DFT results

- CoMoTi [Ima2], +2.4% biaxial strain parallel to (100): r²SCAN+rVV10 volume 14 Å³/atom
- beta-Zr [Im-3m]: PBEsol volume 22 Å³/atom; vs measured: volume 23.72 Å³/atom (diffraction)
- Mo2SSe3 [P-3m1]: optB88-vdW volume 21 Å³/atom
- Au<sub>4</sub>C<sub>3</sub> [R-3m]: PBEsol volume 14 Å³/atom
- ordered In<sub>0.2</sub>Ga<sub>0.8</sub>As [I-4]: WC volume 24 Å³/atom
- nickeline (NiAs) [P63/mmc], started as P63/mmc: revPBE volume 15 Å³/atom; vs measured: volume 14.07 Å³/atom (diffraction)
- Ga2AsP [Cm], +2% uniaxial strain along [001]: GFN1-xTB (tight binding) volume 23 Å³/atom
- Zn<sub>2</sub>CdS<sub>3</sub> [Imm2]: PBEsol volume 21 Å³/atom
- CoFe<sub>3</sub>B<sub>4</sub> [Pm]: WC volume 8 Å³/atom
- ordered Hf<sub>0.75</sub>Ti<sub>0.25</sub>O<sub>2</sub> [I-42m], uniaxial strain ∥ [110]: +1.2%: PBE volume 11 Å³/atom
- W<sub>2</sub>Hf<sub>2</sub>BaS<sub>6</sub> [P4/mmm]: PET-OMAD-S (machine-learned potential) volume 20 Å³/atom
- AlSc<sub>4</sub>YN<sub>6</sub> [P4mm], +1% biaxial strain parallel to (001): PBEsol volume 12 Å³/atom
- HfSnSe4 [P-3m1], at 1.5 GPa: rev-vdW-DF2 volume 25 Å³/atom
- In4SeS3 [P1], -0.75% biaxial strain in the (001) plane: PET-OMAD-S+D3(BJ) (machine-learned potential) volume 22 Å³/atom
- Si<sub>2</sub>CGe [Pmn2<sub>1</sub>], -1.5% biaxial strain parallel to (001): GFN1-xTB (tight binding) volume 16 Å³/atom
- TaNiO<sub>4</sub> [Cmmm]: MACE-MPA-0 (machine-learned potential) volume 12 Å³/atom
- Ba2SrV2O6 [I4/mmm]: PBE+U volume 15 Å³/atom
- ordered Sc<sub>0.75</sub>In<sub>0.25</sub>N [R-3m]: PET-OMAD-S+D3(BJ) (machine-learned potential) volume 11 Å³/atom
- GaInPAs [P3m1]: PET-MAD-S 1.6 (machine-learned potential) volume 24 Å³/atom
- HgCdZn<sub>2</sub>Se<sub>4</sub> [P-42m]: PBE volume 27 Å³/atom
- Zn4GeS6 [Cc]: PBEsol volume 20 Å³/atom
- Zr<sub>3</sub>La<sub>4</sub>O<sub>12</sub> [R-3], -1.6% biaxial strain parallel to (10-10): PBE volume 14 Å³/atom
- 3C-SiC [F-43m], uniaxial strain ∥ [001]: +2.4%: RPBE volume 11 Å³/atom; vs measured: unstrained SiC (F-43m): volume 10.35 Å³/atom (diffraction)
- Ta4C3N [Fmm2]: MACE-MPA-0 (machine-learned potential) volume 11 Å³/atom
- VHf [P-6m2]: MACE-MPA-0 (machine-learned potential) volume 18 Å³/atom
- NbNaO<sub>3</sub> [Pnma]: PET-MAD-S 1.6 (machine-learned potential) volume 12 Å³/atom; vs measured: NbNaO3 (Pbcm): volume 11.92 Å³/atom (diffraction)
- fluorite-type CoSi<sub>2</sub>: PBEsol volume 12 Å³/atom; vs measured: volume 12.87 Å³/atom (diffraction)
- rhombohedral Ni<sub>7</sub>La<sub>2</sub>, -1% biaxial strain parallel to (0001): PET-MAD-S 1.6 (machine-learned potential) volume 14 Å³/atom; vs measured: unstrained Ni7La2 (P63/mmc): volume 15.12 Å³/atom (diffraction)
- ordered NiSi<sub>0.25</sub>Ge<sub>0.75</sub> [Pm]: PBE volume 13 Å³/atom
- ordered Hf<sub>0.5</sub>Zr<sub>0.5</sub>Se<sub>2</sub> [P-4m2]: PBEsol volume 23 Å³/atom
- In<sub>2</sub>PI [R3m], under 1 GPa pressure: PBE+D3(BJ) volume 32 Å³/atom
- WC-type NbN: PBE volume 11 Å³/atom; vs measured: volume 10.44 Å³/atom (diffraction)